Calculated properties

1. lanthanum vanadate (LaVO₄) (I4₁/a), initial structure: I41/a: LDA structural energy difference relative to the I41/amd form 7.98 meV per atom
2. D022 Pd₃In, at a pressure of 2.5 GPa: vdW-DF2 lowest zone-center optical phonon frequency (negative if imaginary) 111.2 cm^-1
3. Zr₃GeO₈ (I4̄2m), biaxial ε∥ = -2%, (110) plane: PBEsol E_strain 9.989 meV per atom, average in-plane stress (tensile positive) -7.541 GPa
4. Rb₂CaCl₄ (I4/mmm): B3LYP calculated band gap Eg 6.47 eV
5. MoPt2-type VPt₂: vdW-DF-cx formation enthalpy -0.58 eV/atom; vs experimental value: formation enthalpy -111.6 kJ/mol, or -0.3856 eV/atom (direct synthesis calorimetry at 1473 K)
6. AgIr7 (P4/mmm): optPBE-vdW calculated band gap Eg 0.00 eV
7. L12 Pt₃Cd, biaxial ε∥ = -1.6%, (001) plane: HSE06 mean atomic volume 15.8 Å³ per atom
8. La₂PtAl₃ (R3̄m), at a pressure of 1 GPa: PET-MAD-S 1.6 (machine-learned potential) lowest zone-center optical phonon frequency (negative if imaginary) 77.94 cm^-1
9. Mo₂Al (I4/mcm): rev-vdW-DF2 near-Fermi-level density of states (DOS, window half-width ≈ 0.2 eV) 0.771 states/eV per atom
10. Sr2AuO2Br (R-3m): BLYP (remark: doubtful) CBM effective mass 0.73 m₀
11. CsSnGaF₆ (P1), uniaxial [001] strain of -2.4%: PBEsol (remark: doubtful) mean NN distance 2.055 Å, shortest F–neighbor distance in the first coordination shell 1.848 Å
12. Pt6GaSb (Fm-3m): HSE06 calculated band gap Eg 0.00 eV
13. CsAlSe2 (Ama2): r2SCAN+D3(BJ)-ATM (remark: doubtful) hole effective mass mh* harmonically averaged over directions 2.770 m₀
14. InGaSSe2 (R3m): B3PW91 calculated band gap Eg 1.81 eV
15. Hf₂TiVN (P4/mmm): HSE06 lowest zone-center optical phonon frequency (negative if imaginary) 126.7 cm^-1
16. NiSc (Pm3̄m): PET-OMAD-S (machine-learned potential) Poisson's ratio (Voigt–Reuss–Hill average) 0.315, longitudinal sound speed in the polycrystalline material 5.528 km/s, transverse acoustic velocity vT in polycrystalline form 2.872 km/s, ΘD (elastic) 386.3 K
17. W₃MoC₄ (P6̄m2): PBEsol mean atomic volume 10.3 Å³ per atom
18. LiPbCl₃ (Pm): PBEsol static dielectric constant κ 12.1
19. BeZn₃Se₂STe (Cm): r²SCAN (remark: without LO-TO splitting) highest-frequency Γ mode without LO–TO splitting 470 cm^-1
20. NbMoCu₂Al₄ (P4̄m2): PBEsol c33 213.4 GPa, c44 82.04 GPa, Poisson's ratio (Voigt–Reuss–Hill average) 0.350
21. Sr₂Au₂ZnSi₅ (Amm2): r2SCAN+SOC near-Fermi-level density of states (DOS, window half-width ≈ 0.2 eV) 0.345 states/eV per atom
22. Lu2S2BrI (Pmm2): MACE-MPA-0+D3(BJ) (machine-learned potential) lowest zone-center optical phonon frequency (negative if imaginary) 42.30 cm^-1
23. HfZrS₂Se₂ (Cm), uniaxial [010] strain of +1%: HSE06+D3 unit cell dimension a 13.87 Å, lattice constant b 3.735 Å, c-axis lattice parameter 6.386 Å, ρ_calc 5.547 g/cm^3, mean NN distance 2.579 Å, shortest S–neighbor distance in the first coordination shell 2.525 Å
24. Cd₂SnS₂Se (P3m1): r²SCAN formation enthalpy -0.60 eV/atom